First-principles data

| compound | space group | system | experiment | method | remark | volume [Å³/atom] |
|---|---|---|---|---|---|---|
| magnesium iron fluoride MgFe2F8 | I422 | - | - | PBE+U | - | 11.7 |
| hafnium titanium oxide HfTi2O6 | C2 | - | - | MACE-MPA-0 (machine-learned potential) | - | 20.6 |
| CaGa2 | Fd-3m | - | - | GGA-PBEsol | - | 20.0 |
| w-BAs | - | -1% biaxial strain in the (0001) plane | unstrained BAs (F-43m): volume 13.63 Å³/atom (diffraction) | WC | - | 13.4 |
| WMoS2Se2 | P-6m2 | +3% biaxial strain in the (0001) plane | - | r2SCAN+rVV10 | - | 20.2 |
| Sn | Fm-3m | +1.2% uniaxial strain along [111] | unstrained Sn (I41/amd): volume 27.06 Å³/atom (298 K, diffraction) | GFN1-xTB (tight binding) | - | 20.3 |
| rubidium zinc arsenide RbZn4As3 | P4/mmm | - | volume 22.52 Å³/atom (200 K, diffraction) | GGA-PBEsol | - | 21.8 |
| iron nitride Fe4N | Pm-3m | -0.5% uniaxial strain along [001] | unstrained Fe4N (P-43m): volume 10.89 Å³/atom (diffraction) | rSCAN | doubtful | 10.9 |